First-principles data

At the rSCAN level, barium substituting for strontium (Ba_Sr) in Sr2MgAg intermetallic (Fm-3m, cubic) (1 out of 16) shows a N(E) within ~0.4 eV of EF of 0.796 states/eV per atom.

According to HSE06, ordered Mn2Ga0.5Al2.5(100) (C2/m, monoclinic) (11.8 Å slab) has a net spin moment of 1.43 Bohr magnetons per atom.

According to HSE06, Y substituting for Sc in ScGaAlN3 (Cmc21) (1 in 4) has a substitutional energy of 0.92 eV.

At the HSE06 level, the (100) facet of AuSn intermetallic (Pnma, orthorhombic) (8.7 Å slab) (remark: doubtful: it includes the strain energy of another functional's geometry) shows a surface energy of 0.67 J/m2.

According to PBEsol, hafnium substituting for zinc (Hf_Zn) in chalcopyrite zinc silicon arsenide (25% Hf-doped) has a computed maximum bandgap in the neighbourhood of the Fermi energy of 0.769 eV and a computed HOMO-LUMO energy gap ΔEHL of 0.000 eV. Experimentally, undoped ZnSiAs2 (I-42d) has a band gap of 1.7 eV.

At the MACE-MPA-0 (machine-learned potential) level, a neutral missing nitrogen atom (v_N) (site 3 of 3) in Ti2W3C2N3 (P3m1, trigonal) (40-site supercell, all Δμ = 0 relative to the elemental phases) shows an energy of formation of 2.84 eV.

At the r2SCAN level, Ga substituting for Ge in MnGeO3 (C2/c) (1 in 8) (remark: not the ground state) shows a unit-cell edge length a of 9.872 Å, a unit-cell edge length b of 9.185 Å, a unit cell dimension c of 5.279 Å, an average of the 4 shortest interatomic distances from the doping site of 1.852 Å and a volume change per atom of -1.351 %.

At the HSE06 level, Sr3AuSn3 intermetallic (P-1, triclinic) shows a N(E) within ~0.4 eV of EF of 0.246 states/eV per atom.

At the r2SCAN level, a slab cut parallel to the (100) plane of Pt5Ag6 intermetallic (≈9-Å-thick layer, film plane {211} in the underlying cubic frame, outermost Pt exchanged for Ni) shows a net spin moment of 0.18 Bohr magnetons per atom.

According to PBEsol, magnesium zinc oxide (Mg6ZnO7) (I4/mmm, tetragonal) has a GH of 117.4 GPa, an aggregate Young's modulus Y (VRH) of 284.5 GPa, an elastic stiffness constant C11 of 332.0 GPa and an elastic stiffness constant C12 of 59.64 GPa.

According to PBEsol, Ag2In2S3O (Pm, monoclinic) has a calculated density of 5.794 g/cm3, a ⟨dNN⟩ of 2.301 Å, a unit-cell edge length a of 6.420 Å, a unit-cell edge length b of 3.672 Å, a unit cell dimension c of 6.812 Å and a β angle of the conventional unit cell of 95.74 degrees.

At the r2SCAN level, arsenic substituting for germanium (As_Ge) (site 3 of 5) in ordered Ge0.3125Si0.6875 (P3m1, trigonal) (1 out of 20) shows a unit-cell edge length a of 3.882 Å, a unit cell dimension c of 25.60 Å, an average of the 4 shortest interatomic distances from the doping site of 2.459 Å and a volume change per atom of 0.023 %.

At the PBEsol level, plutonium ruthenium carbide (PuRu3C) (Pm-3m, cubic) shows a N(E) within ~0.4 eV of EF of 1.690 states/eV per atom, a spin polarization ratio near the Fermi energy of 73.97 % and a largest single-site spin moment (m_max) of 4.249 μ_B.

According to rev-vdW-DF2, InGa3Te10 (Cm) (remark: doubtful) has an orientationally averaged effective hole mass (harmonic average) of 0.403 mₑ.

At the r2SCAN level, the (100) facet of gold copper silicide (Au2Cu8Si) (C2/m, monoclinic) (6.3 Å slab) shows a ⟨dNN⟩ of 2.460 Å, a vertical distance between the film's topmost and bottommost nuclei of 5.496 Å and a shortest interatomic distance of 2.400 Å.

According to SCAN+rVV10, a slab cut parallel to the (001) plane of FeRh2Al8 intermetallic (≈11-Å-thick layer, indices in the ordered crystal's lattice basis) (remark: not the ground state) has a N(E) within ~0.2 eV of EF of 0.246 states/eV per atom and a largest single-site spin moment (m_max) of 1.667 μ_B.